Relaxed structures from a DFT study of interstitial N in BaTiO3 (R3m)

They can include metastable forms and reference structures, such as a clean host or a free molecule. Learned potentials proposed many of the starting structures, and made any amorphous part.

A periodic cell (Ba12NO36Ti12, charge -1), relaxed in DD-RSH-CAM with forces of up to 0.21 eV/Å left:
61
Lattice="-5.6797 6.5584 -4.6628 2.8399 8.198 4.6628 5.6797 6.5584 -4.6628" pbc="T T T"
O -2.822 9.784 -6.881
O 2.837 9.79 -6.896
O -1.372 12.308 -6.886
O 1.393 12.277 -6.903
O 0.051 14.65 -6.924
O 1.448 17.206 -6.924
Ti 0.003 13.102 -5.971
Ba -0.016 6.591 -4.673
Ba -2.831 11.469 -4.665
Ba 2.831 11.491 -4.705
O 2.872 6.562 -4.569
O -4.228 8.968 -4.625
O -1.415 9.007 -4.578
O 1.379 9.043 -4.571
O 4.329 9.009 -4.636
O -0.018 11.418 -4.566
O 1.465 13.928 -4.559
Ba 0.067 16.301 -4.557
O -2.841 6.463 -4.549
O 4.212 13.947 -4.541
O 2.825 16.335 -4.547
Ti 5.622 9.832 -3.638
Ti 0.058 9.859 -3.569
Ti 2.825 14.73 -3.59
N 4.125 10.484 -2.534
Ba -2.828 8.185 -2.363
Ba 5.731 13.216 -2.401
Ba 2.802 8.166 -2.344
O 1.305 10.645 -2.269
Ba -0.029 13.119 -2.346
O -1.397 15.576 -2.259
Ba 2.828 18.015 -2.339
O -1.354 5.736 -2.244
O 1.44 5.821 -2.165
O -0.02 8.146 -2.227
O -1.509 10.668 -2.221
O -2.853 13.055 -2.22
O 2.791 13.063 -2.233
O 1.396 15.574 -2.219
O 4.306 15.588 -2.226
O 4.576 11.228 -1.462
Ti 0.015 6.514 -1.272
Ti -2.9 11.448 -1.298
Ti 5.694 16.393 -1.282
Ti 2.771 11.498 -1.247
Ti 0 16.452 -1.207
O 0.067 4.883 0.013
Ba -0.03 9.815 -0.037
Ba -2.824 14.739 -0.043
O 1.475 7.428 0.119
O 4.23 7.399 0.09
O 2.832 9.802 0.074
O -1.394 12.301 0.121
O 1.36 12.264 0.061
O 7.019 12.308 0.091
O 4.179 12.526 0.352
Ti 2.871 8.229 1.041
Ti -0.024 13.081 1.045
Ti 5.668 13.154 1.064
Ba 2.848 11.465 2.326
O 1.386 9.051 2.417

A periodic cell (Ba12NO36Ti12, net moment 1 μB), relaxed in DD-RSH-CAM with forces of up to 0.19 eV/Å left:
61
Lattice="-5.6797 6.5584 -4.6628 2.8399 8.198 4.6628 5.6797 6.5584 -4.6628" pbc="T T T"
O -2.803 9.777 -6.869
O 2.84 9.791 -6.896
O -1.363 12.325 -6.885
O 1.399 12.303 -6.911
O 0.018 14.697 -6.915
O 1.441 17.193 -6.919
Ti -0.003 13.127 -5.966
Ba 0.006 6.589 -4.67
O 4.344 8.982 -4.655
Ba -2.821 11.486 -4.675
Ba 2.808 11.488 -4.731
O -2.83 6.469 -4.553
O 2.872 6.558 -4.561
O -4.224 8.964 -4.612
O -1.4 9.016 -4.569
O 1.386 9.058 -4.554
O -0.016 11.431 -4.572
O 1.471 13.941 -4.551
O 4.221 13.928 -4.531
Ba 0.099 16.316 -4.544
O 2.837 16.323 -4.54
Ti 5.725 9.764 -3.713
Ti 0.027 9.868 -3.601
Ti 2.847 14.73 -3.592
N 4.08 10.48 -2.524
Ba 2.781 8.144 -2.358
Ba -2.817 8.183 -2.355
Ba -0.06 13.125 -2.362
Ba 5.749 13.225 -2.37
O -1.374 15.588 -2.253
Ba 2.846 18.021 -2.342
O -1.362 5.733 -2.226
O -0.016 8.133 -2.214
O -1.513 10.667 -2.229
O 1.269 10.668 -2.238
O 2.782 13.042 -2.225
O -2.856 13.054 -2.232
O 1.401 15.573 -2.212
O 4.311 15.582 -2.218
O 1.422 5.812 -2.145
O 4.51 11.177 -1.53
Ti -0.003 6.548 -1.274
Ti -2.903 11.446 -1.31
Ti 5.711 16.397 -1.285
Ti 2.652 11.52 -1.226
Ti 0.026 16.418 -1.25
Ba -2.836 14.719 -0.053
Ba -0.051 9.817 -0.023
O 0.026 4.833 0.097
O 1.47 7.423 0.123
O 4.234 7.41 0.08
O 2.83 9.808 0.06
O -1.38 12.312 0.122
O 1.374 12.265 0.053
O 7.035 12.296 0.092
O 4.215 12.5 0.331
Ti 2.86 8.237 1.022
Ti -0.038 13.107 1.055
Ti 5.681 13.145 1.064
Ba 2.853 11.482 2.3
O 1.392 9.051 2.402

A periodic cell (Ba12NO36Ti12, charge +1), relaxed in DD-RSH-CAM with forces of up to 0.15 eV/Å left:
61
Lattice="-5.6797 6.5584 -4.6628 2.8399 8.198 4.6628 5.6797 6.5584 -4.6628" pbc="T T T"
Ba 0.047 9.811 -6.96
O 1.45 17.208 -6.953
O -1.427 12.327 -6.866
O 1.342 12.344 -6.914
O -0.042 14.697 -6.885
O -2.873 9.878 -6.769
Ti 0.083 13.15 -5.885
Ba 2.822 11.479 -4.719
O 4.22 13.918 -4.656
O -2.838 6.604 -4.65
O 2.704 6.923 -4.616
O -1.399 9.028 -4.583
O 4.289 9.097 -4.624
O 1.332 9.159 -4.635
O -0.061 11.478 -4.577
O 1.408 13.919 -4.591
O 2.877 16.255 -4.617
O 1.569 18.376 -4.512
Ti -0.052 9.854 -3.658
Ti 5.655 9.847 -3.637
Ti 2.807 14.815 -3.579
Ti 2.801 4.907 -2.982
Ba 5.595 13.144 -2.51
O -2.839 3.395 -2.358
Ba -2.88 8.188 -2.382
Ba 2.821 8.234 -2.353
Ba -0.039 13.132 -2.354
Ba -0.06 3.241 -2.29
O -1.394 5.793 -2.277
O -0.014 8.161 -2.26
O -1.446 10.643 -2.277
O 1.395 10.664 -2.279
O 4.172 10.654 -2.261
O 1.381 15.595 -2.297
O 4.235 15.601 -2.328
O 1.346 5.768 -2.249
O -2.877 13.037 -2.208
O 2.832 13.043 -2.222
O -1.398 15.628 -2.224
Ti -2.844 11.426 -1.352
Ti 2.719 11.409 -1.378
Ti -0.147 6.643 -1.267
Ti -0.035 16.256 -1.173
Ti 5.66 16.319 -1.201
N 6.38 12.845 -0.092
Ba 5.635 9.748 -0.029
Ba -0.034 9.826 -0.013
O 4.994 12.379 0.012
Ba 8.449 14.737 -0.005
Ba 2.858 14.762 -0.035
O 1.346 2.445 0.101
O -0.003 4.87 0.079
Ba 2.804 4.952 0.118
O 4.166 7.431 0.144
O 1.446 7.455 0.078
O 2.842 9.88 0.087
O -1.325 12.324 0.051
O 1.472 12.336 0.067
Ti 2.791 8.249 1.037
Ti 0.021 12.988 1.071
O 1.372 9.059 2.399
